First-principles data

| Crystal | Symmetry | expt. | Functional | Remark | Formation energy from the elements [eV per atom] |
|---|---|---|---|---|---|
| Sn2YAl | I4/mmm | - | PBEsol | - | -0.46 |
| copper germanium selenide (Cu2GeSe3) | P31m | Cu2GeSe3 (Cc): formation enthalpy = -170 kJ/mol (at 298 K, by electromotive force measurements) | HSE06 | doubtful: it includes the strain energy of another functional's geometry | -0.24 |
| AlMn3V2 | Cmmm | - | PET-OMat-S (machine-learned potential) | - | -0.32 |
| Cr5Mo3 | P4/mmm | - | PET-OMat-S (machine-learned potential) | - | 0.07 |
| V3TaO10 | P1 | - | HSE06 | - | -2.42 |
| GaTi2 | P-62m | GaTi2 (P63/mmc): formation enthalpy = -117 kJ/mol (powder, 298 K, direct synthesis calorimetry) | LDA | - | -0.33 |
| Hf2ScCu3Al6 | C2/m | - | WC | doubtful: it includes the strain energy of another functional's geometry | -0.38 |
| Ba2GaNbO6 | Fm-3m | - | MACE-MPA-0+D3(BJ) (machine-learned potential) | - | -2.84 |
| bismuth niobate (BiNbO4) | I41/a | - | HSE06 | - | -2.11 |
| hexagonal magnesium diboride | - | formation enthalpy = -55.66 kJ/mol, or -0.1923 eV/atom (calorimetry) | MACE-MPA-0 (machine-learned potential) | - | -0.14 |
| GaTlSrP2 | C2/m | - | vdW-DF2 | - | -0.58 |
| Cd4SbAsI2 | I-4 | - | LDA | doubtful: it includes the strain energy of another functional's geometry | -0.28 |
| ZnPd2Cu | Fm-3m | - | PBEsol | - | -0.40 |
| Zn2CsBO3Cl2 | R32 | - | HSE06 | - | -1.98 |
| Tl3KF4 | Pm | - | r2SCAN | - | -2.12 |
| TaIrCu4 | F-43m | - | HSE06 | - | -0.14 |